Computed values

When rhombohedral ordered AlAs₀.₅Sb₀.₅ [#160] (+1% isotropic strain within the (11-20) plane) is calculated with HSE06@PBE, the computed band gap Eg is 0.83 eV.
Experimentally, Cd0.25Zn0.75O (alloy, P63mc) has a band gap of 2.46 eV (film, near-band-edge luminescence). When cubic ordered Cd₀.₂₅Zn₀.₇₅O [#215] is calculated with DFT (PBEsol), the computed band gap Eg is 0.23 eV.